DFT (PBEsol) run on CuCdSi [Fmmm] finished: mean atomic volume = 15.8 Å³ per atom
DFT (PBEsol) run on Hf2Ta3O10 [C2/m] finished: mean atomic volume = 10.3 Å³ per atom
PW91 run on Co2Ir [I4/mmm] finished: mean atomic volume = 12.2 Å³ per atom
DFT (PBEsol) run on Si2As3PO14 [P1] finished: mean atomic volume = 10.4 Å³ per atom
r2SCAN meta-GGA run on MgS [F-43m], +0.75% uniaxial strain along [111] finished: mean atomic volume = 22.8 Å³ per atom [measured: unstrained MgS (Fm-3m): volume 17.61 Å³/atom (diffraction)]
optB86b-vdW run on NiAs-type titanium arsenide, under biaxial strain of +1.6% in the (0001) plane finished: mean atomic volume = 17.8 Å³ per atom
PBE+U run on Li2Ni2B2O7 [P-31c] finished: mean atomic volume = 11.2 Å³ per atom
DFT (PBE) run on Pb3STe2 [I4/mmm], uniaxial strain ∥ [001]: -1.2% finished: mean atomic volume = 32.8 Å³ per atom
MACE-MPA-0 (machine-learned potential) run on Ba2SrZr3O9 [Cmmm] finished: mean atomic volume = 15.2 Å³ per atom
SevenNet-0 (machine-learned potential) run on CaMgTi2O6 [Imm2] finished: mean atomic volume = 11.0 Å³ per atom
DFT (PBEsol) run on CrReS6 [P4/m] finished: mean atomic volume = 18.9 Å³ per atom
DFT (PBEsol) run on CsRe2O6 [Fd-3m] finished: mean atomic volume = 15.0 Å³ per atom
MACE-MPA-0 (machine-learned potential) run on CoNiSi4 [P4/mmm], under biaxial strain of +1% in the (001) plane finished: mean atomic volume = 13.2 Å³ per atom
DFT (PBEsol) run on ordered In0.5Al0.5N [P3m1] finished: mean atomic volume = 12.9 Å³ per atom
GFN1-xTB (tight binding) run on ordered Ga0.75Al0.25N [P3m1] finished: mean atomic volume = 12.8 Å³ per atom
vdW-DF run on Ag [Fm-3m], at 7.5 GPa finished: mean atomic volume = 17.7 Å³ per atom [measured: Ag (Fm-3m) at ambient pressure: volume 17.06 Å³/atom (diffraction)]
PET-OMAD-S+D3(BJ) (machine-learned potential) run on Hf3ZrS3Se5 [P3m1], under biaxial strain of +3.6% in the (0001) plane finished: mean atomic volume = 22.7 Å³ per atom
DFT (PBE) run on nickel monoaluminide [R-3m], under biaxial strain of -0.8% in the (0001) plane finished: mean atomic volume = 12.5 Å³ per atom [measured: unstrained NiAl (Pm-3m): volume 11.96 Å³/atom (diffraction)]
DFT (PBE) run on InGaAlP3 [P3m1] finished: mean atomic volume = 22.8 Å³ per atom
SCAN run on beta-silicon carbide, under biaxial strain of +1% in the (001) plane finished: mean atomic volume = 10.5 Å³ per atom [measured: unstrained SiC (F-43m): volume 10.35 Å³/atom (diffraction)]
DFT (PBE) run on ZrNbN2 [P-6m2], under biaxial strain of +1.5% in the (0001) plane finished: mean atomic volume = 11.6 Å³ per atom
DFT (PBEsol) run on ordered ZnS0.5Se0.5 [P-4m2], under biaxial strain of +1.5% in the (001) plane finished: mean atomic volume = 20.9 Å³ per atom
DFT (PBEsol) run on thortveitite (scandium disilicate) [C2/m], under biaxial strain of -1% in the (001) plane finished: mean atomic volume = 11.4 Å³ per atom [measured: unstrained Sc2Si2O7 (C2/m): volume 11.47 Å³/atom (diffraction)]
PET-MAD-S 1.6 (machine-learned potential) run on Lu2YSc3O9 [P3m1], under biaxial strain of +3% in the (0001) plane finished: mean atomic volume = 12.3 Å³ per atom